DFT results

Compound, Space group, Case, Method, Remark, Result, measured
Ru3NbO8, No. 65, -, GGA-PBEsol, -, average volume per atom 11 Å³ per atom, -
AlInAsSb, No. 160, -, PET-MAD-S 1.6 (machine-learned potential), -, average volume per atom 29 Å³ per atom, -
Ge3Si7, No. 8, ε_biax = -1% in the (100) plane, PET-MAD-S 1.6 (machine-learned potential), -, average volume per atom 21 Å³ per atom, -
Ba2SnTiO6, P4/mmm, -, MS2, doubtful, me* 0.71 mₑ, -
Ga4Cu4NiPt, No. 99, -, GGA-PBEsol, "doubtful: the k-mesh, or the interpolation on it, may be too coarse", average DOS within approximately ±0.2 eV of the Fermi level 0.437 states/eV per atom, -
K2TaNbO6, P4mm, +0.75% uniaxial strain along [100], GGA-PBE, -, computed band gap Eg 1.6 eV, unstrained KTa0.5Nb0.5O3 (alloy): band gap 3.6 eV
Al3P2As, No. 156, [0001] axis strained uniaxially by -0.75%, PBE0, -, computed smallest valence-to-conduction band gap at the same k-point 3.923 eV, -
h-MgO, No. 194, -, LDA, -, ΔHf -3.0 eV/atom, "MgO (periclase, Fm-3m): formation enthalpy -601.2 kJ/mol (298 K)"
LiNaH2, No. 123, ε_biax = -1% in the (001) plane, PET-OMAD-S+D3(BJ) (machine-learned potential), -, E_strained − E_unstrained 0.564 meV atom⁻¹; mean in-plane stress σ∥ (positive = tensile) -0.896 GPa, -
rutile-type NiF2, -, -, PBEsol+U, -, average volume per atom 11 Å³ per atom, volume 11.11 Å³/atom (diffraction)
Al8P7As, Cm, +2% biaxial strain in the (010) plane, GLLB-SC, -, me* 0.23 mₑ, -
C15 Zn2Mg, -, -, SevenNet-0 (machine-learned potential), -, average volume per atom 17 Å³ per atom, Zn2Mg (P63/mmc): volume 16.23 Å³/atom (diffraction)
tetragonal ZrO2, -, ε_biax = +2% in the (001) plane, GGA-PBE, without LO-TO splitting, highest optical phonon frequency at Γ 602 cm^-1, "unstrained ZrO2 (tetragonal, P42/nmc): highest zone-centre phonon 648 cm⁻¹ (powder, Raman spectroscopy)"
Pb5SnS3Se3, Cm, -, GGA-PBEsol, -, ΔHf -0.5 eV/atom, -
K2Au4CdS4, Ibam, -, GGA-PBE, -, longest center-to-vertex distance in the S coordination polyhedron 2.328 Å, -
InI, -, two-dimensional crystal, GGA-PBE, -, electron affinity 2.7 eV, -
Nb2Na2O3S3, No. 146, -, HSE, -, computed band gap Eg 1.9 eV, -
In4PAs2Sb, No. 38, -, HSE, "doubtful: the step to a band edge, which was taken from another method's bands, may not hold here", computed band gap Eg 0.0 eV, -
TiHfCaBaO6, No. 216, -, GGA-PBE, -, ΔHf -3.2 eV/atom, -
Ta3MoC4, Pm-3m, -, GGA-PBE, -, Voigt-Reuss-Hill Poisson ratio ν_VRH 0.231; polycrystalline P-wave velocity 6.889 km s⁻¹; transverse elastic wave velocity in the polycrystal 4.077 km s⁻¹; elastic-constant Debye temperature TD 603.9 K, -
MnCdSe2, No. 8, -, GGA-PBEsol, -, me* 0.16 mₑ, -
NiFeMn2, No. 123, "-2.25% strain along the [110] axis, no transverse cell relaxation", GGA-PBE, -, avg. NN distance rNN 2.438 Å; shortest bond length from Ni to its first coordination sphere 2.474 Å; longest center-to-vertex distance in the Ni coordination polyhedron 2.513 Å, -
beta-HGaO2, No. 31, ε_biax = +1% in the (001) plane, r²SCAN, -, average volume per atom 8 Å³ per atom, "unstrained HGaO2 (Pnma): volume 8.22 Å³/atom (293 K, diffraction)"
TaScO4, No. 65, -, r²SCAN, -, computed smallest valence-to-conduction band gap at the same k-point 3.072 eV, -